Simulation summary

DD-RSH-CAM gives the aluminum titanium oxide Al₂Ti₂O₇ [C2/c, monoclinic] (at a pressure of 3 GPa) a calculated lowest direct band-gap energy E_dir of 7.116 eV. LDA predicts that the gallium indium nitride GaInN₂ [P-3m1, trigonal] has a calculated lowest direct band-gap energy E_dir of 1.028 eV. In experiments on In0.5Ga0.5N (alloy, wurtzite, P63mc), the band gap is 1.75 eV (film, 295 K, optical absorption). DD-RSH-CAM gives monoclinic AlNbO4 [C2/m] a calculated lowest direct band-gap energy E_dir of 7.095 eV. GFN1-xTB (tight binding) gives the hafnium titanium oxide HfTi₇O₁₆ [P1, triclinic] (uniaxial ε_[001] = +2%, ε_⊥ = 0) a calculated lowest direct band-gap energy E_dir of 2.031 eV. r²SCAN gives Mg3Cd5S8 [R3m] a calculated lowest direct band-gap energy E_dir of 2.105 eV. r²SCAN predicts that ScGa2YN4 [Pmm2] has a calculated lowest direct band-gap energy E_dir of 2.362 eV. LDA predicts that antifluorite Mg2Ge [Fm-3m] (remark: doubtful: the gap is so narrow that the bands may be crossed or inverted) has a calculated lowest direct band-gap energy E_dir of 0.891 eV. When Mg2Ge (Fm-3m) is measured, the smallest direct gap is 1.6 eV (fluorite, Γ15 to Γ1 transition, from optical spectra). evGW@r²SCAN predicts that SnTeS₄ [P2/m, monoclinic] has a calculated lowest direct band-gap energy E_dir of 1.897 eV. GLLB-SC predicts that monosilane [I-43m, cubic] has a calculated lowest direct band-gap energy E_dir of 11.57 eV. GGA-PBEsol predicts that MgPb₃Se₂Te₂ [Cmm2, orthorhombic] has a calculated lowest direct band-gap energy E_dir of 0.497 eV. HSE predicts that GaSbSe [Cm, monoclinic] (at a pressure of 4 GPa) has a calculated lowest direct band-gap energy E_dir of 2.011 eV. HSE gives BaPbTeO₆ [P312, trigonal] a calculated lowest direct band-gap energy E_dir of 3.499 eV.